Computed values

1. Sn2AlTaO6 (space group R-3): rMS-RPBEl V/N 12.2 Å^3/atom
2. Sc6In2O (space group Fm-3m): HSE06 average DOS within approximately ±0.2 eV of the Fermi level 0.794 states/eV per atom
3. TaNbRu4Ir2 (space group I4/mmm), on the lattice of TaNbRu4Ni2: PBEsol average DOS within approximately ±0.2 eV of the Fermi level 0.847 states/eV per atom
4. ScAu2Cd (space group Fm-3m): PBEsol V/N 18.4 Å^3/atom
5. CaPbSeO6 (space group P312): RPA@r2SCAN enthalpy of formation -1.39 eV per atom
6. NbMo (space group Amm2): SevenNet-0 (machine-learned potential) isotropic shear modulus μ (Hill approximation) 33.64 GPa, polycrystalline Young's modulus (Hill) 95.99 GPa, Poisson's ratio (Voigt–Reuss–Hill average) 0.427, aggregate compressional wave velocity VP 5.348 km s⁻¹, speed of sound (shear waves, polycrystal) 1.911 km s⁻¹, θD^el 251.3 K; vs experiment: Nb0.5Mo0.5 (alloy, bcc, Im-3m): Debye temperature 380 K (calorimetric)
7. Ta5W (space group P2/m): r2SCAN a-axis length 2.848 angstrom, unit-cell parameter b 4.622 angstrom, cell length c 8.032 angstrom, ρ 17.10 g cm⁻³, mean nearest-neighbour (NN) spacing 2.811 angstrom, avg. distance from W to its 8 NNs 2.815 angstrom
8. MgHfIrZn (space group F-43m), on the lattice of MgTiIrZn: r2SCAN-L computed Eg 0.00 eV
9. Mg3Hf4Zr2 (space group P-1), under an applied pressure of 3 GPa: PET-MAD-S 1.6 (machine-learned potential) (remark: without LO-TO splitting) highest-frequency Γ mode without LO–TO splitting 246 1/cm
10. Nb4C2SeSTe2 (space group Cm): rVV10 minimum optical phonon frequency ω_min at the Γ point (imaginary modes negative) 88.10 1/cm
11. tetradymite-type Sb2SeTe2 (space group R-3m), at 4 GPa: r2SCAN+D3(BJ) (remark: without LO-TO splitting) highest-frequency Γ mode without LO–TO splitting 193 1/cm; vs experiment: Sb2SeTe2 (rhombohedral tetradymite-type, R-3m) at ambient pressure: highest zone-centre phonon 168 cm⁻¹ (300 K, polarised micro-Raman)
12. Sr4BiMoH4 (space group Cmmm): BEEF-vdW enthalpy of formation -0.20 eV per atom
13. ZnCdSSe (space group Cm), (001) plane strained biaxially by +0.5%: r2SCAN ε(0) 9.3
14. ZnAl2Se4 (space group P-42m): LDA computed Eg 2.10 eV; vs experiment: ZnAl2Se4 (I-4): band gap 3.52 eV (13 K, optical energy gap)
15. Al6SbAsTe4 (space group C2/m): PBEsol computed Eg 0.00 eV
16. AgF3 (space group P6322): HISS V/N 13.9 Å^3/atom